Li2Sb [P4/nmm] by GGA-PBEsol → density 3.866 g/cc, avg. NN distance r_NN 2.777 Å, a-axis length 3.840 Å, cell length c 7.900 Å, first-shell ⟨d⟩ at the Li site 3.043 Å [measured: Li2Sb (Mg2Ga type, P-62c): density = 3.79 g/cm³ (directly measured density)]
Sn2SeTe [Amm2], (001)-plane biaxial strain: +1.5% by rev-vdW-DF2 → V/N 30 Å3/atom
Li2CdSiO4 [C2/m], (001)-plane biaxial strain: +1.2% by HSE06@PBE → computed min. direct gap 4.264 eV
2H-molybdenum diselenide [P63/mmc] by optB88-vdW → computed min. direct gap 1.417 eV [measured: smallest direct gap = 1.6 eV (2H)]
LaScSi2O7 [C2] by SevenNet-l3i5 (machine-learned potential) → formation energy from the elements -3.2 eV/atom
Ca2CuFeO4 [P4/mmm], (001)-plane biaxial strain: +1.2% by GGA-PBEsol → a-axis length 3.866 Å, cell length c 6.325 Å, density 4.629 g/cc, avg. NN distance r_NN 2.064 Å, d_min(Ca–first shell) 2.456 Å, maximum distance from Ca to its first-shell neighbors 2.540 Å
TiWSi4 [Amm2] by PET-MAD-S 1.6 (machine-learned potential) → modulus of rigidity (Hill average) 94.70 GPa, isotropic Young's modulus in the Voigt–Reuss–Hill (VRH) scheme 237.1 GPa
InGaSe2 [R3m] by r2SCAN+D3(BJ) → direction-averaged hole mass m_h (harmonic mean) 0.209 m₀
SnCdO2 [P21/m] by DFT-LDA → V/N 16 Å3/atom
TiHf2O6 [C222], +1.2% shear strain between [100] and [010] by rev-vdW-DF2+U (remark: doubtful: it includes the strain energy of another functional's geometry) → strain energy per atom 0.139 meV per atom
cesium peroxide (CsO) [Immm], under uniaxial strain of +1% in the [001] direction by GGA-PBEsol → direction-averaged hole mass m_h (harmonic mean) 1.515 m₀, strain energy per atom 0.293 meV per atom, uniaxial stress σ (positive in tension) 0.455 GPa
HfAgTeSe [R3m], at p = 8 GPa by GGA-PBE → V/N 22 Å3/atom
PbSnSSe [R3m], +4.5% [1-100]/[0001] shear strain by GGA-PBE → strain energy per atom 5.346 meV per atom, shear stress σ_s 1.498 GPa
WMoSe4 [P-6m2], (0001)-plane biaxial strain: -1% by r2SCAN+D3(BJ) → a-axis length 3.269 Å, cell length c 13.09 Å, density 8.163 g/cc, avg. NN distance r_NN 2.522 Å, d_min(W–first shell) 2.525 Å, maximum distance from W to its first-shell neighbors 2.525 Å
SnSi4C5 [R3m], (0001)-plane biaxial strain: +0.5% by PBE+D3 → direction-averaged hole mass m_h (harmonic mean) 0.620 m₀
MnFe2Pt [P-6m2] by WC (remark: doubtful) → magnetization M 0.5 μB per atom
W4N3 [I4/mmm] by r²SCAN (remark: doubtful: it includes the strain energy of another functional's geometry) → formation energy from the elements 0.0 eV/atom
Ta5NbN6 [P-6] by SevenNet-0 (machine-learned potential) → lowest q = 0 optical phonon frequency ν_opt (minus sign if imaginary) 91.07 1/cm
Hf3Zr2S10, sheet, +1.5% uniaxial strain along a shortest lattice vector, other dimensions held by r²SCAN → electron affinity (EA) 5.1 eV
BaSrHfZrO6 [P2/m], at p = 4 GPa by HSE06@PBE → computed min. direct gap 5.401 eV
Hf3Nb5N8 [Pmm2] by GGA-PBEsol → V/N 11 Å3/atom
Y2InGaO6 [P-6m2], at 1.5 GPa by PET-OMAD-S (machine-learned potential) → V/N 13 Å3/atom
Na2MnCoAs2 [P-4m2], +0.8% biaxial strain in the (110) plane by GGA-PBEsol (remark: doubtful) → a-axis length 3.897 Å, cell length c 7.045 Å, density 4.808 g/cc, avg. NN distance r_NN 2.568 Å, d_min(Mn–first shell) 2.375 Å, maximum distance from Mn to its first-shell neighbors 2.375 Å
ScIn3Al2N6 [Cm] by PET-OMat-S (machine-learned potential) (remark: without LO-TO splitting) → ω_max(Γ) 672 1/cm
Ca6PAsCl6 [P4/mmm] by PET-OMAD-S (machine-learned potential) → formation energy from the elements -2.1 eV/atom
MgAg2In [Fm-3m] by GGA-PBEsol → lowest q = 0 optical phonon frequency ν_opt (minus sign if imaginary) 86.15 1/cm
AlGa2N3 [P-3m1] by PBE0 → computed band gap E_g 3.5 eV [measured: AlGa2N3 (alloy, P63mc): band gap = 4.09 eV (film, photoluminescence peak)]
Pd3NiGe4 [Pm] by PET-OMat-S (machine-learned potential) → V/N 16 Å3/atom
TaNbCN [P3m1], at 5 GPa by PET-MAD-S 1.6 (machine-learned potential) → V/N 11 Å3/atom
beta-silicon carbide, at p = 12 GPa by GW (G0W0 from PBE) → computed min. direct gap 5.701 eV [measured: SiC (cubic, F-43m) at ambient pressure: smallest direct gap = 6.0 eV (300 K)]
iron distannide (FeSn2) [P4/mmm] by MACE-MPA-0 (machine-learned potential) → bulk modulus B 52 GPa
PbGe [P3m1] by GGA-PBE → V/N 28 Å3/atom